Computed values

Calculations on CaSnSb2O8 (Cmmm) with DFT (r2SCAN) yield an atomic volume of 12 Å3/atom.
Calculations on tetragonal Cu2ZnSnS4 (I-4) with DFT (r2SCAN) yield an atomic volume of 20 Å3/atom. In experiments on it, the volume is 20.02 Å³/atom (293 K, diffraction).
With DFT (r2SCAN), we obtain for brownmillerite Sr2Fe2O5 (Pbcm) (-0.8% uniaxial deformation along [010]) an atomic volume of 13 Å3/atom. Experimentally, unstrained Sr2Fe2O5 (Ima2) has a volume of 13.57 Å³/atom (diffraction).
Calculations on ScIn3S6 (R-3) with DFT (PBEsol) yield an atomic volume of 22 Å3/atom.
Calculations on BeHg4Se3S2 (Imm2) (at 1 GPa) with DFT (PBEsol) yield an atomic volume of 24 Å3/atom.
With EAM (force field), we obtain for tetragonal CuAl8 (I4/mmm) (under biaxial strain of +2% in the (001) plane) an atomic volume of 15 Å3/atom.
With PET-OMat-S (machine-learned potential), we obtain for monoclinic Ba6Se4S (C2/m) an atomic volume of 40 Å3/atom.
With optPBE-vdW, we obtain for orthorhombic Zr4TiAl3 (Fmmm) (remark: doubtful) an atomic volume of 20 Å3/atom.
With DFT (r2SCAN), we obtain for HfGe2 (Cmcm) (+2% uniaxial strain along [001]) an atomic volume of 18 Å3/atom. Experimentally, unstrained HfGe2 (Cmcm) has a volume of 18.03 Å³/atom (diffraction).
With DFT (r2SCAN), we obtain for hexagonal YSF (P63/mmc) an atomic volume of 20 Å3/atom. As measured, it has a volume of 19.88 Å³/atom (diffraction).
Calculations on orthorhombic InGaPSb (P2221) (under biaxial strain of +1% in the (001) plane) with DFT (r2SCAN) yield an atomic volume of 27 Å3/atom.
With DFT (r2SCAN), we obtain for orthorhombic TiCu3Al (Cmcm) an atomic volume of 13 Å3/atom.
With DFT (PBEsol), we obtain for MoWIr4In2 (P4/mmm) an atomic volume of 16 Å3/atom.
With PET-OMat-S (machine-learned potential), we obtain for Cu2CdGeS2Te2 (Ama2) an atomic volume of 25 Å3/atom.
Calculations on rhombohedral Fe3Co4 (R3) with DFT (PBEsol) yield an atomic volume of 11 Å3/atom.
Calculations on tetragonal FeCo2Al3 (I4/mmm) (I4/mmm site ordering, fraction of unlike pairs = 56%) with MACE-MPA-0 (machine-learned potential) yield an atomic volume of 12 Å3/atom.